Computed values

At the r2SCAN level, RuCuAl (F-43m) shows a bulk modulus of 157 GPa.

At the MACE-MPA-0 (machine-learned potential) level, ZnIn2SiO6 (I4/m) shows a volume per atom of 10.8 Å3/atom.

According to GLLB-SC, Ge3SiO8 (C2/m) (-1.6% uniaxial strain along [100]) has a calculated energy gap of 4.46 eV.

According to PBEsol, Ga₂AlP₃ (P3m1) (+1% biaxial strain in the (0001) plane) has a calculated direct band gap of 1.669 eV.

At the PBE+D3(BJ) level, tetragonal stannous oxide shows a lattice parameter a of 3.838 Å, a lattice parameter c of 4.747 Å, a theoretical density of 6.397 g/cc, an average distance from each atom to its closest neighbor of 2.243 Å, a distance from tin to the closest atom in its first coordination shell of 2.243 Å and a maximum first-shell Sn–neighbour separation r_max of 2.243 Å. When it is measured, a = 3.799, c = 4.841 Å (diffraction) and the density is 6.446 g/cm³ (tetragonal).

According to PBEsol, ordered In₀.₅Ga₀.₅N (Cm) (remark: doubtful: it includes the strain energy of another functional's geometry) has a heat of formation of -0.22 eV/atom.

According to PBEsol, Sc2AlGaN4 (P3m1) (-2.4% uniaxial strain along [1-100]) has an average strain perpendicular to the loading direction of 0.878 %.

According to rVV10, ordered W₀.₅Mo₀.₅S₀.₅Te₁.₅ (P3m1) (-1% uniaxial strain along [1-100]) has a volume per atom of 24.2 Å3/atom.

According to PET-OMat-S (machine-learned potential), Mn₂AlP (P2₁) has a volume per atom of 12.2 Å3/atom.

At the r2SCAN level, ScAlGa2O6 (R3) shows a directionally averaged hole effective mass (harmonic mean) of 2.117 m₀.

At the PBEsol level, ZrPtGeSi (Pm) shows a theoretical density of 9.499 g/cc, an average distance from each atom to its closest neighbor of 2.573 Å, a lattice parameter a of 6.294 Å, a b lattice parameter of 3.123 Å, a lattice parameter c of 6.883 Å and an angle between the a and c axes of the conventional cell of 90.29 deg.

According to PBEsol, Mo₂GaC MAX phase (-1.2% biaxial strain in the (0001) plane) has an electronic density of states near the Fermi level (within about 0.2 eV) of 0.551 states/eV per atom and an average in-plane stress (tensile positive) of -2.471 GPa.